First-principles data

## L12 YIn3(111) surface, 10.5 Å slab
DFT (LDA) results
work function Φ: 4.23 eV

## cubic Nb3Sn(111) surface (space group No. 221), 9.6 Å slab
DFT-PBE results
work function Φ: 4.22 eV

## CaF2-type NiSi2(110) surface, 7.6 Å slab
DFT-PBE results
work function Φ: 4.50 eV
measured: NiSi2 (Fm-3m): work function 5.03 eV

## fluorite-type CoSi2 (space group Fm-3m), (110) surface, 3.8 Å film
DFT-PBEsol results
work function Φ: 4.90 eV
measured: CoSi2 (Fm-3m): work function 4.4 eV (approximate mid-value of reported values)

## orthorhombic CoFe(100) surface (space group No. 65), 5.6 Å slab
DFT-PBE results
work function Φ: 3.71 eV

## monoclinic CoGe(110) surface (space group No. 12), 10.6 Å slab
DFT (LDA) results
work function Φ: 4.90 eV

## tetragonal Cu2As(100) surface (space group No. 129), 9.4 Å slab
r2SCAN+rVV10 results
work function Φ: 4.97 eV

## orthorhombic Pt2SiGe(010) surface (space group No. 26), 18.3 Å slab
DFT-PBE results
work function Φ: 4.59 eV

## Ni2SiGe (space group Pmc21), (010) surface, 11.3 Å film
DFT-PBE results
work function Φ: 4.08 eV

## cubic Cs2GeI6(111) surface (space group No. 225), 13.1 Å slab
DFT-PBE results
work function Φ: 5.45 eV

## hexagonal Laves phase ScOs2(10-10) surface, 13.4 Å slab
DFT-PBEsol results
work function Φ: 3.74 eV

## monoclinic Mn2AlSb(001) surface (space group No. 4), 4.9 Å slab
DFT-PBE results
work function Φ: 4.34 eV

## Th (space group Fm-3m), (110) surface, 10.5 Å film
DFT-PBEsol results
work function Φ: 3.18 eV
measured: Th (Fm-3m): work function 3.4 eV (value at 0 K)

## monoclinic In3Cu5O4(100) surface (space group No. 3), 9.0 Å slab
DFT-PBE results
work function Φ: 3.70 eV

## WMo5 (space group P2/m), (100) surface, 8.1 Å film
DFT-PBEsol results
work function Φ: 4.14 eV

## SrB6 (space group Pm-3m), (311) surface, 6.3 Å film
DFT-PBEsol results
work function Φ: 3.76 eV
measured: SrB6 (Pm-3m): work function 2.67 eV (Richardson constant 0.14 A/cm2K2)

## tetragonal CoCuAl2(110) surface (space group No. 123), 6.1 Å slab
DFT-r2SCAN results
work function Φ: 4.81 eV

## CuAl5, (001) film, slab thickness ca. 13 Å, Miller indices {111} in the underlying cubic lattice, Pt substitution at the outermost Al positions
RPBE results
work function Φ: 4.38 eV

## W2MoS4Se2, P incorporated on the Se sublattice (next to 2 Mo and 1 W) in a sheet, 1 out of 6
DFT-HSE06 results
remark: doubtful: the k-mesh, or the interpolation on it, may be too coarse
work function Φ: 6.14 eV

## NbSSe, P incorporated on the Se sublattice in a sheet, P doping level: 25%
r2SCAN+rVV10 results
remark: doubtful
work function Φ: 6.19 eV

## TiOBr (space group Pmmn), sheet, 1 layer
DFT-r2SCAN results
work function Φ: 4.86 eV

## pyrite-type PdSe2(010) surface, 9.4 Å slab
revPBE results
work function Φ: 4.52 eV
measured: PdSe2 (puckered pentagonal layered, Pbca): work function 4.88 eV (film, 20 layers, Kelvin probe force microscopy)

## rhombohedral Pb2CGe(11-20) surface (space group No. 160), 8.2 Å slab
r2SCAN+SOC results
work function Φ: 4.03 eV

## SnGeSb4Te8 (space group Cm), sheet, 2 layers
PBE+D3 results
remark: doubtful
work function Φ: 4.94 eV